DFT results

[HSE06] Sr2AuGa4Ge3 in P-4m2, No. 115, Ag atom occupying an Au lattice site (Ag_Au), 1 in 4: energy of substitution = 0.7 eV
[PBEsol] cobalt(II) oxide (10-10) surface in P6_3mc, No. 186, 4.7 Å film (remark: not the ground state): magnetization M = 1.1 μB per atom
[sX-LDA] Fr3FeF6 (110) surface in Fm-3m, No. 225, 10.1 Å film: magnetization M = 0.5 μB per atom
[r²SCAN] Y4CoPd (001) surface in C2/c, No. 15, 7.6 Å film: nearest-neighbor distance averaged over all atoms = 2.658 Å, separation of the film's two opposite outermost atomic planes = 5.713 Å, shortest nearest-neighbor distance = 2.524 Å
[HSE06+D3(BJ)] ordered Zr0.2Ti0.8S2 in P-3m1, No. 164, As atom occupying a S lattice site (As_S) (site 3 of 5), 1 in 30: calculated HOMO-LUMO gap = 0.000 eV
[MS0] yttrium(III) selenide in R-3c, No. 167 (remark: doubtful: it includes the strain energy of another functional's geometry): E_form = -2.1 eV/atom
[PET-OMat-S (machine-learned potential)] Zr3IrGa5 in P-62m: volume = 18 Å^3/atom
[HISS] Cd3HgO4 in Pmn21, (010) surface, 12.7 Å film: E_vac − E_VBM = 7.0 eV
[PBEsol] ordered Hg0.5Zn0.5Se (010) surface in Cm, No. 8, 10.3 Å film: specific surface energy = 0.3 J m⁻²
[BEEF-vdW] Ti2PdSi2 in C2/m, No. 12, neutral Pd on the Ti site (Pd_Ti) (site 1 of 2), 30-atom cell, from the pure elements (remark: doubtful: it includes the strain energy of another functional's geometry): ΔEf = 0.8 eV
[rev-vdW-DF2] HfZrTi2Se8, two-dimensional (2D) nanosheet: electron affinity (EA) = 5.5 eV
[PBEsol+SOC] GdCu4In in F-43m, No. 216: largest local spin magnetic moment μ_spin = 6.744 μB, maximum magnitude of the site-projected orbital moment = 0.049 μB [measured: ordered moment = 6.9 μB (for Gd, 2 K, hot-neutron powder diffraction)]
[HSE06] Sr2Rh4AgSn3 in P-4m2, No. 115, neutral vacancy on the Sn sublattice (V_Sn) (4-fold site), 30-atom cell: D(E) averaged from about 0.4 eV below to about 0.4 eV above EF = 0.297 states/eV per atom
[BLYP] IrAl5 in I4/mcm, No. 140, neutral H at an interstitial site (H_i), 24-atom cell, Ir-rich (remark: doubtful: it includes the strain energy of another functional's geometry): ΔEf = 0.2 eV
[r2SCAN+rVV10] Nb3VO10 in Pm, No. 6 (remark: doubtful: it includes the strain energy of another functional's geometry): alloy formation enthalpy from the P21/m parent compounds V2O5 and Nb2O5 = 31.49 meV per atom
[r2SCAN0] MgPb4Se5 in C2/m, neutral Se vacancy (site 3 of 3), 30-atom cell: calculated HOMO-LUMO gap = 1.026 eV